Simulation summary

rhombohedral MgSnSSe(11$\bar{2}$0) surface (R3m), slab thickness = 7.8 Å by DFT (LDA) → computed lowest direct bandgap 1.309 eV
orthorhombic ordered TiGa$_{0.25}$Al$_{0.75}$ (Cmmm) by rSCAN → density of states within about 0.4 eV of the Fermi energy 0.751 states/eV per atom
Mo2TeS3 (Cm) by PET-OMat-S+D3(BJ) (machine-learned potential) → G$_{VRH}$ 35.79 GPa, VRH Young's modulus 89.68 GPa, polycrystalline Poisson's ratio ν (Hill average) 0.253
cubic disilver oxide(111) surface, slab thickness = 5.6 Å by PBE+D3(BJ) → surface energy γ 0.85 J/m^2
GaAlP2 (P3m1), (11-20) surface, 3.8 Å film by TPSS → conduction band minimum below the vacuum level 3.72 eV
Te (tellurium), (001)-oriented film, approximately 10 Å thick by DFT-PBE → work function Φ 4.45 eV
orthorhombic TiWSi$_{4}$ (F222) by MACE-MPA-0 (machine-learned potential) → B$_{0}$ 215 GPa
3R-tungsten(IV) sulfide (R3m), 2D sheet, 2-layer slab by rSCAN (remark: doubtful) → ionization potential 5.44 eV [observed: WS2 (R3m): ionisation energy = 5.74 eV (film, 1 layer)]
trigonal Fe$_{2}$VN$_{3}$ (P3m1), manganese incorporated on the vanadium sublattice, 1/4 substitution by DFT (LDA) → density of states within about 0.4 eV of the Fermi energy 0.740 states/eV per atom, spin polarisation in the vicinity of the Fermi level -4.38 %, largest local spin magnetic moment μ$_{spin}$ 1.048 μ_B
orthorhombic ordered W$_{0.5}$Mo$_{0.5}$Te$_{2}$ (Pmma), 2D sheet, 3-layer slab by DFT (LDA) → ionization potential 4.99 eV
triclinic ordered In$_{0.2}$Al$_{0.8}$Sb (P1), neutral aluminum monovacancy (site 3 of 4), 30 atoms per supercell by DFT-r2SCAN (remark: doubtful) → net spin magnetic moment per cell 1 μ_B
quartz (silicon(IV) oxide) (P3$_{2}$21) by PBE+D3 → computed lowest direct bandgap 6.141 eV [observed: SiO2 (P42/mnm): optical gap = 8.75 eV (single crystal, 290 K, optical absorption threshold)]
trigonal TaSiC$_{2}$(11$\bar{2}$0) surface (P3m1), slab thickness = 4.8 Å by DFT-PBEsol → density of states within about 0.2 eV of the Fermi energy 0.226 states/eV per atom
monoclinic ordered AlP$_{0.2}$As$_{0.8}$(010) surface (Cm), slab thickness = 4.0 Å by DFT-PBEsol → computed bandgap energy 1.91 eV
monoclinic ordered BiSbSe$_{0.75}$S$_{0.75}$Te$_{1.5}$ (Pm) by PBE+D3(BJ) → V/N 29.0 Å^3/atom
rhombohedral RhPt (R$\bar{3}$m) by DFT-PBE → density of states within about 0.4 eV of the Fermi energy 1.520 states/eV per atom
rhombohedral InBiPCl (R3m), 2D sheet, 1-layer slab by PBE+D3(BJ) → mean nearest-neighbor separation 2.761 angstrom, z$_{max}$ − z$_{min}$ of the atomic positions 4.847 angstrom, lattice parameter along the a axis 3.991 angstrom
orthorhombic Ga$_{2}$AlPAs$_{2}$ (Imm2), neutral phosphorus monovacancy, 30-atom supercell, referenced to the pure elements by PW91 (remark: doubtful: it includes the strain energy of another functional's geometry) → E$_{f}$ 3.59 eV
cubic CrAu$_{7}$ (Fm$\bar{3}$m), neutral gold antisite on the chromium site, 32 atoms per supercell by DFT-r2SCAN → density of states within about 0.4 eV of the Fermi energy 0.296 states/eV per atom, spin polarisation in the vicinity of the Fermi level -2.46 %, net spin magnetic moment per cell 13.07 μ_B, largest local spin magnetic moment μ$_{spin}$ 3.832 μ_B
rhombohedral ZnSiN$_{2}$ (zinc silicon nitride) (R3m), (11$\bar{2}$0)-oriented surface, slab thickness = 4.6 Å by PBE0@PBE → computed lowest direct bandgap 3.355 eV
W2S3Se (Cm), sheet, 1 layer by HSE06@PBE → computed bandgap energy 2.44 eV
AuCd, (11$\bar{2}$0)-oriented film, approximately 8 Å thick by DFT-PBEsol (remark: doubtful) → density of states within about 0.2 eV of the Fermi energy 0.453 states/eV per atom
vacancy-ordered double perovskite Rb2TeCl6 (Fm-3m), (111) surface, 18.3 Å film by HSE06@PBE → ionization potential 6.74 eV
ferroelectric lithium metaniobate(11$\bar{2}$0) surface, slab thickness = 10.3 Å by DFT-PBE → conduction band minimum below the vacuum level 3.91 eV [observed: LiNbO3 (R3c): electron affinity = 1.5 eV]